SCAN+rVV10 run on Mg₂Ag₂In intermetallic, (100) film, slab thickness of about 8 Å, indexed in the ordered cell, Ag atoms nearest the surface replaced with Cu finished: computed band gap = 0.00 eV
r²SCAN run on Ca₃Cu₂ intermetallic in #127, zinc at the copper position (Zn_Cu), 1 of 12 replaced finished: lattice constant a = 7.776 Å, lattice constant c = 4.360 Å, mean distance from the doped site to its nearest neighbour = 2.470 Å, change in volume per atom = 0.781 %
AM05 run on La₆GaSn₂ intermetallic in #189, (101̄0) facet, 7.1 Å thick layer (remark: doubtful: it includes the strain energy of another functional's geometry) finished: surface energy = 0.98 J/m²
PBE0 run on CdGa4P4S in Cm, Ti substituting for Ga (site 2 of 4), 1 in 12 (remark: doubtful) finished: computed widest gap near the Fermi level = 1.942 eV, computed gap between filled and empty levels = 1.942 eV
TPSS run on cesium rubidium yttrium iodide (CsRb₂YI₆) in #146, neutral vacant rubidium site (Va_Rb) (site 1 of 2), calculated in a cell of 30 atoms (remark: doubtful: the moment doesn't fit the electron count, so bands are partly filled on this k-mesh) finished: net spin moment of the cell = 0.509 μB, largest spin moment on one atom = 0.072 μB
r²SCAN run on TiSi₃C₄ in #38, neutral lithium in an interstitial position (Liᵢ), relative to the pure elements, supercell of 64 atoms finished: formation energy = 1.07 eV
PBEsol run on strontium copper arsenide (SrCuAs), (11-20) film, slab thickness of about 8 Å, indexed in the ordered cell, As atoms nearest the surface replaced with Bi finished: work function = 3.37 eV
HSE06 run on Sn₂Si₅CGe₆ in #1, neutral antisite carbon on the germanium sublattice (C_Ge) (site 5 of 6), relative to the pure elements, supercell of 28 atoms (remark: doubtful: it includes the strain energy of another functional's geometry) finished: formation energy = 2.15 eV
PBEsol run on BaCaGeS4 in P21/m finished: computed widest gap near the Fermi level = 2.226 eV, computed gap between filled and empty levels = 2.226 eV
PBEsol run on yttrium platinum arsenide (Y₂PtAs₂) in #186, (112̄0) facet, 8.5 Å thick layer finished: electron affinity = 3.83 eV
LDA+SOC run on vanadium monoxide in #129, (001) facet, 8.9 Å thick layer finished: magnetic moment = 0.18 μB per atom
PET-OMat-S (machine-learned potential) run on Mg₄Ag₅Zn intermetallic in #123 finished: bulk modulus = 66 GPa
PBEsol run on double perovskite Sr₂CeIrO₆, neutral antisite strontium on the iridium sublattice (Sr_Ir), calculated in a cell of 40 atoms finished: density of states within about 0.4 eV of the Fermi level = 0.322 states/eV per atom, spin polarisation near the Fermi level = -53.88 %, net spin moment of the cell = 4.995 μB
HSE06 run on Ca₂Ir₂In intermetallic, (100) film, slab thickness of about 10 Å, indexed in the ordered cell, Ca atoms nearest the surface replaced with Ba finished: computed band gap = 0.00 eV
BEEF-vdW run on Mg₂Pd₃Cu₃ intermetallic in #47, neutral antisite copper on the magnesium sublattice (Cu_Mg), calculated in a cell of 32 atoms finished: density of states within about 0.4 eV of the Fermi level = 0.271 states/eV per atom
HSE06 run on TaNb₄Mo₅ intermetallic in #123, (110) facet, 6.8 Å thick layer finished: computed band gap = 0.00 eV
PBEsol run on Nb₂Ir₂In intermetallic in #127 finished: density of states within about 0.2 eV of the Fermi level = 0.522 states/eV per atom, shear modulus (Hill average) = 72.52 GPa, Young's modulus (Hill average) = 195.8 GPa, elastic constant C11 = 274.3 GPa, elastic constant C12 = 208.4 GPa, elastic constant C13 = 150.7 GPa
PBEsol run on PtAu₈Ag₆ intermetallic in #148 finished: density of states within about 0.4 eV of the Fermi level = 0.280 states/eV per atom, elastic constant C11 = 179.6 GPa, elastic constant C12 = 132.1 GPa, elastic constant C13 = 123.2 GPa, elastic constant C33 = 211.4 GPa, elastic constant C44 = 21.43 GPa
HSE06 run on ditantalum nitride in #162 (remark: doubtful: it includes the strain energy of another functional's geometry) finished: formation energy = -1.04 eV per atom; vs experiment: formation enthalpy = -270.7 kJ/mol, or -0.9352 eV/atom (298.15 K, combustion bomb calorimetry)
LDA run on HfNb₂Si₂C₅ in #8 finished: density of states within about 0.4 eV of the Fermi level = 0.356 states/eV per atom
GW (G0W0 from r²SCAN) run on arsenopyrite-type RhP2 in P21/c finished: computed band gap = 0.88 eV; vs experiment: optical gap = 1.0 eV (300 K, direct, approximate)
HSE06 run on WRuNi2 in I-4m2 finished: density of states within about 0.4 eV of the Fermi level = 0.508 states/eV per atom
r²SCAN+D3(BJ) run on Ru3PtGa4 in R-3m, (10-10) surface, 6.1 Å film finished: work function = 4.60 eV
HSE06 run on La₃Rh₂In₃ intermetallic in #189, (101̄0) facet, 19.8 Å thick layer finished: density of states within about 0.2 eV of the Fermi level = 0.527 states/eV per atom
HSE06 run on SbS2, Bi substituting for S (next to 1 Sb) in a sheet, 1 in 20 (remark: doubtful: the cells may differ in a second way, such as a distortion that only some of them made, so their differences needn't come from the stated change) finished: lattice constant a = 4.121 Å, lattice constant b = 14.06 Å, change in area per atom = 7.144 %
PBEsol run on Hf₅Rh₄Zn intermetallic in #123, (110) facet, 9.3 Å thick layer finished: surface energy = 1.76 J/m²
HISS run on YGa₆ intermetallic in #125, neutral antisite yttrium on the gallium sublattice (Y_Ga) (5-fold site), calculated in a cell of 28 atoms finished: density of states within about 0.4 eV of the Fermi level = 0.257 states/eV per atom
HSE06 run on Ta₅Nb₄Pd intermetallic in #123, (101) facet, 12.8 Å thick layer finished: work function = 3.50 eV
HSE06+D3(BJ) run on In₂Ga₂SSe₃ in #6 finished: formation energy = -0.65 eV per atom
HSE06 run on Mg₃La₂Pd₂ intermetallic in #12, (100) facet, 9.6 Å thick layer (remark: doubtful: it includes the strain energy of another functional's geometry) finished: surface energy = 1.00 J/m²
HSE06 run on CdZn₂Se₂Te in #156 finished: computed band gap = 1.45 eV
PET-OMAD-S (machine-learned potential) run on Hf2TaGe6 in C222 (remark: without LO-TO splitting) finished: highest zone-center phonon = 233 cm⁻¹